{"compound": "cubic InN", "method": "HSE06", "calculated direct band gap [eV]": 0.532, "lab value": "band gap = 0.61 eV (zincblende, direct)"}
{"compound": "Ag2Au3CuIn4Sn2", "space_group": "No. 38", "method": "PBEsol", "max. Γ phonon freq. (computed cell) [cm-1]": 186.8}
{"compound": "AgGdMg2", "space_group": "No. 139", "system": "at 3 GPa", "method": "MACE-MPA-0 (machine-learned potential)", "volume [A^3/atom]": 21}
{"compound": "GeNi2Zr", "space_group": "No. 194", "system": "+0.8% biaxial strain in the (0001) plane", "method": "SevenNet-0 (machine-learned potential)", "strain energy per atom [meV atom⁻¹]": 1.363, "direction-averaged in-plane stress σip (positive for tension) [GPa]": 1.841}
{"compound": "GeIn2S5", "space_group": "No. 1", "method": "HSE06", "calculated VBM–CBM gap [eV]": 2.8}
{"compound": "AlGaMgS3Se", "space_group": "No. 9", "method": "SCAN", "remark": "doubtful: it includes the strain energy of another functional's geometry", "ΔHf [eV/atom]": -1.1}
{"compound": "Li2SeTe3V2", "space_group": "No. 156", "system": "at 4 GPa", "method": "MGGAC", "calculated direct band gap [eV]": 0.204}
{"compound": "AlBP3Sb", "space_group": "No. 44", "method": "MACE-MPA-0 (machine-learned potential)", "remark": "doubtful: it relaxed to a cell whose proportions differ from the given one's by over 8%; without LO-TO splitting", "highest optical phonon frequency at Γ [cm-1]": 487}
{"compound": "Se3Te5Ti3V", "space_group": "No. 156", "method": "rev-vdW-DF2", "volume [A^3/atom]": 25}
{"compound": "Mg2Se4TeZn3", "space_group": "No. 44", "method": "r²SCAN", "volume [A^3/atom]": 25}
{"compound": "YHfFe2CGe2", "space_group": "Cm", "system": "at 5 GPa", "method": "PET-OMat-S (machine-learned potential)", "volume [A^3/atom]": 15}
{"compound": "Zn2InP2", "space_group": "I4/mmm", "method": "r2SCAN+SOC", "density of states within about 0.2 eV of the Fermi energy [states/eV per atom]": 0.362}
{"compound": "Co2Hf3Ta2", "space_group": "No. 12", "method": "PBEsol", "density of states within about 0.2 eV of the Fermi energy [states/eV per atom]": 0.810}
{"compound": "MnSiN2", "space_group": "R-3m", "method": "PBEsol", "remark": "not the ground state", "net magnetization [Bohr magnetons per atom]": 0.0}
{"compound": "wurtzite InSb", "space_group": "No. 186", "system": "+2.4% uniaxial strain along [0001], other dimensions held", "method": "HSE12s", "calculated VBM–CBM gap [eV]": 0.2, "lab value": "unstrained InSb (zincblende, F-43m): band gap = 0.18 eV (298 K)"}
{"compound": "AlCo3Mo2", "space_group": "No. 194", "method": "EAM (force field)", "bulk modulus B0 [GPa]": 160}
{"compound": "Pt2S3Te", "space_group": "No. 2", "system": "at 2 GPa", "method": "PBEsol", "longest Pt bond length in the first coordination shell [angstrom]": 2.628, "ΔV/V0 [%]": -5.640}
{"compound": "InPd3", "space_group": "No. 221", "system": "+0.8% uniaxial strain along [111]", "method": "vdW-DF3-opt1", "density of states within about 0.2 eV of the Fermi energy [states/eV per atom]": 0.828, "mean Fermi speed [10⁵ m/s]": 3.486, "strain energy per atom [meV atom⁻¹]": 0.558, "uniaxial normal stress (compression negative) [GPa]": 1.461}
{"compound": "HfPtS4", "space_group": "No. 1", "method": "r2SCAN+D3(BJ)", "volume [A^3/atom]": 21}
{"compound": "Ca2Au4GaGe3", "space_group": "P-4m2", "method": "MACE-MPA-0 (machine-learned potential)", "lowest ω_opt(Γ) (< 0 if imaginary) [cm-1]": 29.62}
{"compound": "As2In5P3", "space_group": "No. 5", "method": "B1WC", "calculated VBM–CBM gap [eV]": 0.9, "lab value": "As2In5P3 (alloy, F-43m): band gap = 0.93 eV (film, 4 K, photoluminescence)"}
{"compound": "C2O6P2S2", "space_group": "No. 15", "system": "at 6 GPa", "method": "HSE06+D3", "cell length a [angstrom]": 7.719, "b [angstrom]": 6.973, "c-axis length [angstrom]": 11.21, "ρ [g/cc]": 2.717, "mean nearest-neighbour (NN) spacing [angstrom]": 1.453}
{"compound": "NiPt2W3", "space_group": "No. 123", "method": "PET-OMat-S (machine-learned potential)", "arithmetic mean of the Voigt and Reuss shear moduli [GPa]": 121.2, "Hill-averaged Young's modulus [GPa]": 316.1, "elastic modulus C11 [GPa]": 507.3, "elastic modulus C12 [GPa]": 113.7, "elastic modulus C13 [GPa]": 197.7, "elastic modulus C33 [GPa]": 393.8}
{"compound": "MoSe6Zr3", "space_group": "No. 148", "method": "HSE06", "largest single-site spin moment (m_max) [Bohr magnetons]": 1.756}